Simulation summary

| compound | space group | case | functional | cell volume per atom [A^3/atom] | measured |
|---|---|---|---|---|---|
| β-lead(II) oxide | Pbcm | at p = 0.5 GPa | rev-vdW-DF2 | 19.2 | PbO (Pbcm) at ambient pressure: volume 19.22 Å³/atom (diffraction) |